First-principles data

r2SCAN+rVV10 predicts that cubic rocksalt (B1) AlN with 25% lutetium substitution on the cation sublattice (fully relaxed Al36Lu12N48 supercell, one special quasi-random structure) (remark: not checked against measurements) has a lattice parameter a of 4.259 Å. DFT-LDA gives wurtzite GaN co-doped with Be on 4.17% of cation sites and O on 4.17% of anion sites (fully relaxed Ga46Be2N46O2 supercell, one special quasi-random structure) (remark: not checked against measurements) a lattice parameter a of 3.140 Å and a lattice parameter c of 5.114 Å. GGA-PBEsol predicts that polar orthorhombic (Pca21) ZrO2 with Sr on 6.25% of the cation sites and compensating vacancies on 3.12% of the O sites, with the dopants filling adjacent cation planes in turn, normal to the polar phase's c axis (stress-free, Zr30Sr2O62 cell) (remark: not checked against measurements) has a lattice parameter a of 5.259 Å, a unit-cell edge b of 5.076 Å and a lattice parameter c of 5.121 Å. r²SCAN gives polar orthorhombic (Pca21) ZrO2 with Y on 6.25% of the cation sites and compensating vacancies on 1.56% of the O sites ((001) film at -2% biaxial strain, one quasi-random Zr30Y2O63 cell) (remark: not checked against measurements) a lattice parameter a of 5.190 Å, a unit-cell edge b of 4.986 Å and a lattice parameter c of 5.194 Å. DFT-LDA predicts that zinc-doped HfO2 in the polar Pca2_1 phase, Zn on 9.38% of cation sites with compensating V_O on 4.69% of O sites (fully relaxed Hf29Zn3O61 supercell, one special quasi-random structure) (remark: not checked against measurements) has a lattice parameter a of 5.136 Å, a unit-cell edge b of 4.975 Å and a lattice parameter c of 5.005 Å. GGA-PBEsol gives vacancy-compensated layered hexagonal Al0.67Sc0.33N (buckling fixed at zero, 18.8 cation% Be, 6.25% of N sites vacant) (fully relaxed Al23Sc16Be9N45 supercell, one special quasi-random structure) (remark: not checked against measurements) a lattice parameter a of 3.409 Å and a lattice parameter c of 4.232 Å. GGA-PBEsol predicts that β1-AlCu3 (remark: the lattice has imaginary phonons at 295 K in one or more functionals) has a lattice parameter a of 5.7674 Å. In the lab, it shows a = 5.84 Å (DO_3). r2SCAN+rVV10 gives Zn/Zr co-doped zinc-blende AlN (12.5% Zn and 12.5% Zr, as fractions of cation sites) (fully relaxed Al36Zn6Zr6N48 supercell, one special quasi-random structure) (remark: not checked against measurements) a lattice parameter a of 4.468 Å. DFT-LDA gives wurtzite-structure GaN containing 4.17 at.% magnesium and 4.17 at.% hafnium relative to total cations (fully relaxed Ga44Mg2Hf2N48 supercell, one special quasi-random structure) (remark: not checked against measurements) a lattice parameter a of 3.176 Å and a lattice parameter c of 5.153 Å. GGA-PBEsol gives layered hexagonal AlN alloyed with La (16.7% of the cation sublattice), flat layers imposed (in-plane lattice fixed to that of wurtzite (0001) at -1% biaxial strain, one Al40La8N48 special quasirandom structure) (remark: not checked against measurements) a lattice parameter a of 3.218 Å and a lattice parameter c of 5.279 Å. r2SCAN+rVV10 predicts that anatase-phase TiO2 with 2 Er substituted for Ti and 1 O atom removed in a cell of 8 formula units (most stable configuration found, fully relaxed cell, P1 symmetry, ideal anatase axes with a ≤ b) (remark: not checked against measurements; the anatase cell is probably only metastable; the anatase cell is partly reconstructed) has a lattice parameter a of 3.561 Å, a cell parameter along the b axis of 3.740 Å, a c of 10.590 Å, a cell volume per formula unit of 35.11 Å3 and a largest cell-angle deviation Δθ_max from 90° of 3.6 °. r2SCAN+rVV10 predicts that TiO2 in the rutile structure with Al on 1 of the Ti sites and Cl on 1 of the O sites in 8 formula units (space group Cm, lowest-energy configuration sampled, fully relaxed at zero pressure, a ≤ b in the parent rutile frame) (remark: not checked against measurements) has a lattice parameter a of 4.662 Å, a cell parameter along the b axis of 4.662 Å, a c of 2.969 Å, a cell volume per formula unit of 32.19 Å3 and a largest cell-angle deviation Δθ_max from 90° of 3.7 °. GGA-PBEsol gives CaSn3 (Pm-3m) (remark: the lattice has imaginary phonons at 295 K in one or more functionals) a lattice parameter a of 4.689 Å. In the lab, it shows a = 4.732 Å (cubic). r²SCAN gives (Ca, Si) co-doped layered hexagonal AlN with 8.33% Ca and 8.33% Si on the cation sites, layers held flat (fully relaxed Al40Ca4Si4N48 supercell, one special quasi-random structure) (remark: not checked against measurements) a lattice parameter a of 3.344 Å and a lattice parameter c of 4.187 Å. r²SCAN predicts that boron-doped wurtzite GaN (8.33% of cation sites) ((0001) film, biaxial strain ε = -3%, one quasi-random cation arrangement in a Ga44B4N48 cell) (remark: not checked against measurements) has a lattice parameter a of 3.038 Å and a lattice parameter c of 5.180 Å. GGA-PBEsol gives the perovskite phase of PbTiO3 (biaxially strained (001) film, ε = -1%, Cm structure, pseudocubic axes a_pc ≤ b_pc) (remark: not checked against measurements; functionals give different space groups) a lattice parameter a of 3.951 Å, a cell parameter along the b axis of 3.951 Å, a c of 3.962 Å, a cell volume per formula unit of 61.84 Å3, an average cation–anion–cation bond angle between linked octahedra of 167.8 ° and a largest cell-angle deviation Δθ_max from 90° of 0.6 °. r²SCAN predicts that Al2Ba3Sn2 (Immm) (cell setting with a < b < c) has a lattice parameter a of 4.614 Å, a unit-cell edge length b of 5.286 Å and a c of 20.720 Å. Experiment gives it a = 4.594, b = 5.23, c = 20.634 Å (diffraction, on the paper's own axes). r2SCAN+rVV10 gives (Mg, Ta) co-doped layered hexagonal GaN with 33.3% Mg and 16.7% Ta on the cation sites, layers held flat (fully relaxed Ga24Mg16Ta8N48 supercell, one special quasi-random structure) (remark: not checked against measurements) a lattice parameter a of 3.471 Å and a lattice parameter c of 4.424 Å. DFT-LDA gives layered hexagonal AlN alloyed with Er (50% of the cation sublattice), flat layers imposed (fully relaxed Al24Er24N48 supercell, one special quasi-random structure) (remark: not checked against measurements) a lattice parameter a of 3.594 Å and a lattice parameter c of 4.574 Å. r2SCAN+rVV10 predicts that gadolinium-doped wurtzite GaN (33.3% of cation sites) ((0001) film, biaxial strain ε = +2%, one quasi-random cation arrangement in a Ga32Gd16N48 cell) (remark: not checked against measurements) has a lattice parameter a of 3.472 Å and a lattice parameter c of 5.246 Å. RPBE gives NaCl-type lutetium bismuthide (remark: without dispersion, so weakly bound layers or chains may lie too far apart) a lattice parameter a of 6.305 Å. Experiment gives it a = 6.156 Å (NaCl type). DFT-LDA gives defective SrTiO3 in the perovskite structure with 1 O vacancy and 2 Ti-site In per 8 f.u. (lowest-energy config. found, stress = 0, SG P1, pseudocubic a ≤ b ≤ c) (remark: not checked against measurements) a lattice parameter a of 3.870 Å, a cell parameter along the b axis of 3.901 Å, a c of 3.955 Å, a cell volume per formula unit of 59.72 Å3, an average cation–anion–cation bond angle between linked octahedra of 165.2 ° and a largest cell-angle deviation Δθ_max from 90° of 0.3 °. r²SCAN gives tetragonal tungsten disilicide a lattice parameter a of 3.2116 Å and a c of 7.8037 Å. As measured, it has a = 3.22, c = 7.87 Å (body-centered tetragonal, X-ray diffraction). r²SCAN predicts that Al2Ti (Cmmm) (with the a axis shorter than b) has a lattice parameter a of 3.9137 Å, a unit-cell edge length b of 12.0748 Å and a c of 3.9914 Å. In the lab, Al2Ti (Cmmm) shows a = 3.959, b = 12.094, c = 4.032 Å (diffraction, on the paper's own axes). r2SCAN+rVV10 predicts that La–Ga co-doped polar o-phase ZrO2 (Pca2_1) with La on 6.25% and Ga on 6.25% of cation sites, compensated by vacancies on 3.12% of O sites (fully relaxed Zr28La2Ga2O62 supercell, one special quasi-random structure) (remark: not checked against measurements; the polar phase is strongly distorted) has a lattice parameter a of 5.275 Å, a unit-cell edge b of 5.094 Å and a lattice parameter c of 5.124 Å. r2SCAN+rVV10 predicts that polar o-HfO2 co-doped on the cation sublattice with Gd (12.5%) and Ta (12.5%) (fully relaxed Hf24Gd4Ta4O64 supercell, one special quasi-random structure) (remark: not checked against measurements) has a lattice parameter a of 5.257 Å, a unit-cell edge b of 5.054 Å and a lattice parameter c of 5.079 Å. GGA-PBEsol predicts that anatase TiO2 with 1 B for Ti and 1 interstitial H in 8 formula units (lowest arrangement found, stress-free, space group P1, the ideal anatase cell's axes a ≤ b) (remark: not checked against measurements) has a lattice parameter a of 3.767 Å, a cell parameter along the b axis of 3.778 Å, a c of 9.545 Å, a cell volume per formula unit of 33.93 Å3 and a largest cell-angle deviation Δθ_max from 90° of 1.8 °. r2SCAN+rVV10 gives wurtzite ZnO with Li on 8.33% of the cation sites and In on 8.33% of the cation sites (stress-free, one quasi-random Zn40Li4In4O48 cell) (remark: not checked against measurements) a lattice parameter a of 3.257 Å and a lattice parameter c of 5.167 Å. HSE gives iron-doped ZrO2 in the polar Pca2_1 phase, Fe on 18.8% of cation sites with compensating V_O on 4.69% of O sites (fully relaxed Zr26Fe6O61 supercell, one special quasi-random structure) (remark: not checked against measurements) a lattice parameter a of 5.257 Å, a unit-cell edge b of 5.026 Å and a lattice parameter c of 5.073 Å. r2SCAN+rVV10 gives SrTiO3 (perovskite, 8 f.u. cell, 4 Ca in place of Sr) (epitaxial (001) film, in-plane biaxial strain of +2%, single quasirandom supercell in space group Pm, a ≤ b in pseudocubic notation) (remark: not checked against measurements; for one orientation of the dopants) a lattice parameter a of 3.945 Å, a cell parameter along the b axis of 3.945 Å, a c of 3.794 Å and a cell volume per formula unit of 59.04 Å3. r2SCAN+rVV10 gives layered hexagonal (held flat) AlN with Gd on 8.33% of the cation sites (clamped to the wurtzite phase's (0001) plane at -1% biaxial strain, one quasi-random Al44Gd4N48 cell) (remark: not checked against measurements) a lattice parameter a of 3.137 Å and a lattice parameter c of 4.633 Å. GGA-PBEsol predicts that 6R-calcium disilicide has a lattice parameter a of 3.852 Å and a c of 29.7763 Å. When it is measured, a = 3.856, c = 30.652 Å (6R polytype, hexagonal setting, powder X-ray diffraction with LaB6 standard).